Simulation summary

Formula & Symmetry & Case & Theory & Remark & Result & measured \\
\hline
TaWMoS6 & P3m1 & +1.5% equibiaxial strain in (0001), other strain components zero & r²SCAN+D3(BJ) & - & DOS near EF (about ±0.2 eV) 0.261 states/eV per atom; strain energy per atom 7.585 meV/atom; mean in-plane stress σ∥ (positive = tensile) 4.255 GPa & - \\
W3Mn3B4 & Amm2 & - & PW91 & - & DOS near EF (about ±0.2 eV) 0.486 states/eV per atom; near-EF spin polarization 10.11 %; max. atomic spin moment ms 2.229 Bohr magnetons & - \\
NiRu & P4/mmm & with the lattice vectors of NiFe & GGA-PBE & - & DOS near EF (about ±0.2 eV) 1.238 states/eV per atom; max. atomic spin moment ms 0.000 Bohr magnetons & - \\
VTe2 & - & two-dimensional crystal & r²SCAN & doubtful & DOS near EF (about ±0.2 eV) 0.600 states/eV per atom; max. atomic spin moment ms 1.633 Bohr magnetons & - \\
AgNiAsBr & R3m & at 3 gigapascals & GGA-PBEsol & - & DOS near EF (about ±0.2 eV) 0.623 states/eV per atom; average electron speed at the Fermi level 3.436 10⁵ m/s & - \\
Heusler LuCu2In & Fm-3m & - & GGA-PBEsol & - & DOS near EF (about ±0.2 eV) 0.329 states/eV per atom; average electron speed at the Fermi level 7.258 10⁵ m/s & - \\
Ni3Al & Pm-3m & with the lattice vectors of Ni3Sb & r²SCAN & - & DOS near EF (about ±0.2 eV) 0.641 states/eV per atom; average electron speed at the Fermi level 2.847 10⁵ m/s; near-EF spin polarization -62.01 %; max. atomic spin moment ms 0.368 Bohr magnetons & unstrained Ni3Al (cubic Cu3Au type (L1_2), Pm-3m): ordered moment 0.075 μB (for Ni, magnetisation) \\
NiCo3Si4 & R3 & - & DFT-LDA & - & DOS near EF (about ±0.2 eV) 0.388 states/eV per atom & - \\
vacancy-ordered double perovskite Cs2WCl6 & Fm-3m & - & GGA-PBE & - & DOS near EF (about ±0.2 eV) 1.476 states/eV per atom; G_Hill 4.14 GPa; VRH Young's modulus 10.69 GPa; stiffness matrix element C11 12.95 GPa; stiffness matrix element C12 6.32 GPa; stiffness matrix element C44 4.80 GPa & - \\
HfMoCN & P3m1 & - & rev-vdW-DF2 & - & DOS near EF (about ±0.2 eV) 0.357 states/eV per atom; average electron speed at the Fermi level 3.957 10⁵ m/s & - \\
TiNbCSn & P3m1 & at 0.5 gigapascals & GGA-PBE & doubtful & DOS near EF (about ±0.2 eV) 0.719 states/eV per atom & - \\
β-MoB & - & - & r²SCAN+rVV10 & - & DOS near EF (about ±0.2 eV) 0.421 states/eV per atom; average electron speed at the Fermi level 6.136 10⁵ m/s & - \\
CsCl-type AgSc & - & - & GGA-PBE & - & DOS near EF (about ±0.2 eV) 0.858 states/eV per atom; average electron speed at the Fermi level 4.369 10⁵ m/s; G_Hill 28.59 GPa; VRH Young's modulus 76.83 GPa; stiffness matrix element C11 102.0 GPa; stiffness matrix element C12 71.84 GPa & - \\
NbTiMoN3 & Amm2 & biaxially strained by -0.8% in the (001) plane & LAK & - & DOS near EF (about ±0.2 eV) 0.092 states/eV per atom & - \\
CdPt7 & Fm-3m & with the lattice vectors of GaPt7 & GGA-PBE & doubtful & DOS near EF (about ±0.2 eV) 1.051 states/eV per atom & - \\
Ge2V2Te5 & P-3m1 & - & DFT-LDA & - & DOS near EF (about ±0.2 eV) 0.822 states/eV per atom; near-EF spin polarization 95.07 %; max. atomic spin moment ms 1.827 Bohr magnetons & - \\